crystal; space group; case; measured; method; remark; result
rhombohedral lead tin oxide (PbSnO3); R-3, rhombohedral; -; PbSnO3 (Fd-3m): band gap 2.8 eV (powder, UV-vis diffuse reflectance); RS-DDH; -; "calculated widest gap near the Fermi level 4.977 eV; calculated gap between filled and empty levels 4.977 eV"
monoclinic magnesium cadmium sulfide (MgCd2S3); Cm, monoclinic; neutral Va_S defect (site 2 of 6), 36-atom cell; -; DD-RSH-CAM; -; "calculated widest gap near the Fermi level 3.437 eV; calculated gap between filled and empty levels 3.437 eV"
monoclinic C8Si7Sn; C2, monoclinic; -; -; HSE; -; "calculated widest gap near the Fermi level 2.332 eV; calculated gap between filled and empty levels 2.332 eV"
In2GaAl3Sb6; Pmm2; neutral In vacancy, 48-atom cell; -; WC; -; "calculated widest gap near the Fermi level 0.291 eV; calculated gap between filled and empty levels 0.000 eV"
monoclinic magnesium gold fluoride (MgAu2F8); C2/m, monoclinic; -; -; HSE06+D3; doubtful: two programs disagree under rVV10; "calculated widest gap near the Fermi level 3.805 eV; calculated gap between filled and empty levels 3.805 eV"
orthorhombic CsRbHgSn intermetallic; Amm2, orthorhombic; neutral Va_Cs defect, 32-atom cell; -; r2SCAN50; doubtful; "calculated widest gap near the Fermi level 1.846 eV; calculated gap between filled and empty levels 1.846 eV; net spin moment of the cell 1 μB"
FrRbSb3; Fmmm; -; -; LC-ωPBE; -; "calculated widest gap near the Fermi level 3.872 eV; calculated gap between filled and empty levels 3.872 eV"
trigonal As2Ge2Te5; P-3m1, trigonal; -; -; HISS; -; "calculated widest gap near the Fermi level 0.587 eV; calculated gap between filled and empty levels 0.587 eV"
rhombohedral indium chromium aluminum oxide (In2CrAlO6); R3, rhombohedral; F_O defect (site 2 of 2), 16.7% F; -; HISS; doubtful; calculated widest gap near the Fermi level 2.434 eV
monoclinic bismuth titanium oxide (Bi2Ti4O11); C2/m, monoclinic; Zr_Ti defect (site 2 of 2), 1 in 8; undoped Bi2Ti4O11 (monoclinic, C2/c): optical gap 3.24 eV (powder, UV-Vis diffuse reflectance); DD-PBE0; -; "calculated widest gap near the Fermi level 3.596 eV; calculated gap between filled and empty levels 3.596 eV"
orthorhombic CsIO3; Pmn2_1, orthorhombic; N_O defect (5-fold site), 1 in 18; undoped CsIO3 (R3m): band gap 4.2 eV (powder); B1WC; -; "calculated widest gap near the Fermi level 2.191 eV; calculated gap between filled and empty levels 2.191 eV; net spin moment of the cell 1 μB; largest spin moment on one atom 0.581 μB"
Pb5Sn2Se7; P-1; -; -; HSE; -; "calculated widest gap near the Fermi level 0.298 eV; calculated gap between filled and empty levels 0.298 eV"
tetragonal potassium lithium zinc telluride (KLiZnTe2); I-4m2, tetragonal; -; -; DD-RSH-CAM; -; "calculated widest gap near the Fermi level 2.853 eV; calculated gap between filled and empty levels 2.853 eV"
TiO2-II; Pbcn; Pt substituting for Ti, 1 in 8; TiO2 (Pbcn): band gap 3.18 eV (powder, nanostructure, valence-loss EELS and UV-VIS diffuse reflectance); WC; -; "calculated widest gap near the Fermi level 1.484 eV; calculated gap between filled and empty levels 1.484 eV"
Sn2OF5; C2/m; -; -; r2SCAN+rVV10; -; "calculated widest gap near the Fermi level 2.469 eV; calculated gap between filled and empty levels 2.469 eV"
tetragonal KNbO3; -; Ge_Nb defect, 1 in 8; -; HSE; -; "calculated widest gap near the Fermi level 2.793 eV; calculated gap between filled and empty levels 0.000 eV; net spin moment of the cell 1 μB; largest spin moment on one atom 0.237 μB"
trigonal Cd3Mg3S2Se4; P3m1, trigonal; neutral Se_S defect (next to 4 Mg), 36-atom cell; -; RS-DDH; -; "calculated widest gap near the Fermi level 2.458 eV; calculated gap between filled and empty levels 2.458 eV"
monoclinic As2S5; C2/c, monoclinic; P_As defect, 1 in 8; undoped As2S5 (amorphous): optical gap 2.2 eV (optical absorption edge); HSE06+D3(BJ); -; "calculated widest gap near the Fermi level 2.191 eV; calculated gap between filled and empty levels 2.191 eV"
orthorhombic CaO3Ti; Pnma, orthorhombic; Ba_Ca defect, 1 in 8; undoped CaO3Ti (perovskite, Pnma): band gap 3.5 eV (approximate); GW (G0W0 from r2SCAN); -; "calculated widest gap near the Fermi level 4.048 eV; calculated gap between filled and empty levels 4.048 eV"
hexagonal Br3La; -; O_Br defect, 8.33% O; undoped Br3La (P63/m): optical gap 5.4 eV (10 K, synchrotron luminescence excitation spectra); GW (G0W0 from r2SCAN); doubtful: the cells may differ in a second way, such as a distortion that only some of them made, so their differences needn't come from the stated change; "calculated widest gap near the Fermi level 3.598 eV; calculated gap between filled and empty levels 3.300 eV"
triclinic Pb8S4Se3Te; P-1, triclinic; neutral Te_S defect (site 1 of 2), 32-atom cell; -; HSE; -; "calculated widest gap near the Fermi level 0.801 eV; calculated gap between filled and empty levels 0.801 eV"
NbS5Se5W4; -; Br_Se defect (site 1 of 5) in a sheet, 1 in 10; -; HSE; -; "calculated widest gap near the Fermi level 1.738 eV; calculated gap between filled and empty levels 0.000 eV"
orthorhombic indium gallium aluminum phosphide (InGa5AlP7); Imm2, orthorhombic; Cd_Ga defect (site 3 of 5), 1 in 10; -; r2SCAN+D3(BJ)-ATM; -; "calculated widest gap near the Fermi level 1.385 eV; calculated gap between filled and empty levels 0.000 eV"
monoclinic BiS6Sb3; P2_1/m, monoclinic; As_Sb defect (site 1 of 3), 8.33% As; -; LDA; -; "calculated widest gap near the Fermi level 0.413 eV; calculated gap between filled and empty levels 0.413 eV"